Calculated properties

formula	space group	case	experiment	theory	remark	result
rhombohedral SrPdCuZn	#160	-	-	PBEsol	-	average volume per atom 21 Å³ per atom
monoclinic Li<sub>2</sub>LaScTe<sub>4</sub>	#10	-	-	PBEsol	doubtful	conduction-band effective mass 0.43 m_0
rhombohedral LaYS<sub>2</sub>	#166	-	-	SOGGA	-	electronic DOS in a window of about ±0.2 eV centered on the Fermi energy 0.512 states/eV per atom; average band velocity magnitude at E<sub>F</sub> 6.331 10⁵ m/s; Drude plasma energy ħω_p averaged over directions 5.626 eV; in-plane Drude plasma frequency 5.530 eV; Drude plasma frequency for light polarized along c 5.814 eV; direction-averaged ρλ 12.21 10⁻¹⁶ Ω m²
Y2O3	R-3c	-	-	HSE06	-	Γ-point frequency of the computational cell's topmost phonon branch 589.9 1/cm
hexagonal MgHfAu<sub>2</sub>Si<sub>2</sub>	#187	-	-	PBEsol	-	electronic DOS in a window of about ±0.2 eV centered on the Fermi energy 0.271 states/eV per atom; modulus of rigidity (Hill average) 69.36 GPa; Young's modulus (Voigt–Reuss–Hill average) 176.2 GPa; elastic constant C<sub>11</sub> 256.7 GPa; elastic constant C<sub>12</sub> 120.8 GPa; elastic constant C<sub>13</sub> 67.82 GPa
monoclinic Ba<sub>2</sub>CdB<sub>2</sub>O<sub>6</sub>	#12	+2% uniaxial strain along [010]	-	N12	-	computed minimum direct band gap 3.519 eV
hexagonal TiRuWN<sub>3</sub>	#174	-	-	HSE06	doubtful: it includes the strain energy of another functional's geometry	ΔH<sub>f</sub> -0.5 eV per atom
tetragonal KRbAu<sub>2</sub>	#123	-	-	PBEsol	-	ΔH<sub>f</sub> -0.1 eV per atom
tetragonal ZrCuAg<sub>2</sub>	#119	-	-	LDA	-	electronic DOS in a window of about ±0.2 eV centered on the Fermi energy 0.786 states/eV per atom; average band velocity magnitude at E<sub>F</sub> 4.008 10⁵ m/s
NaBeSb	P-6m2	-	-	AM05	-	lowest ω<sub>opt</sub>(Γ) (< 0 if imaginary) 103.0 1/cm
hexagonal CaCo<sub>3</sub>SnGe	#187	-	-	r²SCAN	-	bulk modulus B<sub>0</sub> 122 GPa
orthorhombic Rb<sub>2</sub>PdSSe	#44	-	-	PBEsol	-	conduction-band effective mass 0.66 m_0
Hf2InN	R3m	-	-	PBEsol	-	ΔH<sub>f</sub> -1.1 eV per atom
rhombohedral PbMgC<sub>2</sub>O<sub>6</sub>	#148	on the lattice of BaMgC2O6	-	rMGGAC	-	computed minimum direct band gap 4.940 eV
tetragonal ZnCdTe<sub>2</sub>	#115	4 + 4 superlattice	-	r²SCAN	-	average volume per atom 32 Å³ per atom
rhombohedral CsCl<sub>3</sub>	#166	-	-	HISS	-	computed minimum direct band gap 4.896 eV; modulus of rigidity (Hill average) 4.94 GPa; Young's modulus (Voigt–Reuss–Hill average) 12.76 GPa; elastic constant C<sub>11</sub> 17.76 GPa; elastic constant C<sub>12</sub> 7.52 GPa; elastic constant C<sub>13</sub> 2.07 GPa
orthorhombic Cu<sub>2</sub>SO	#69	-	-	LDA	-	ΔH<sub>f</sub> -0.4 eV per atom
rhombohedral Bi<sub>3</sub>SbSe<sub>6</sub>	#160	-	-	DD-r2SCANH+SOC	doubtful: the gap is so narrow that the bands may be crossed or inverted	computed minimum direct band gap 0.115 eV
Sc2HfCu	P4/mmm	+1% uniaxial strain along [001]	-	LDA	-	electronic DOS in a window of about ±0.2 eV centered on the Fermi energy 1.079 states/eV per atom; average band velocity magnitude at E<sub>F</sub> 2.727 10⁵ m/s
LuSF	P4/nmm	-	-	Hartree-Fock+SOC	-	computed energy band gap 9.0 eV
cubic ScIrAg<sub>6</sub>	#225	-	-	PBEsol	without LO-TO splitting	highest phonon wavenumber at q = 0 (without LO–TO splitting) 203 1/cm
C49 zirconium disilicide	-	-3% uniaxial strain along [100]	unstrained ZrSi2 (Cmcm): volume = 16.71 Å³/atom (diffraction)	PET-OMat-S (machine-learned potential)	-	average volume per atom 17 Å³ per atom
monoclinic Sb<sub>2</sub>AsS<sub>2</sub>	#12	at 3 GPa	-	r2SCAN+D3(BJ)	-	maximum first-shell bond length around sulfur 2.677 Å; volumetric strain -7.234 %
hexagonal NaGeSb	#186	-	-	HSE06	-	average volume per atom 28 Å³ per atom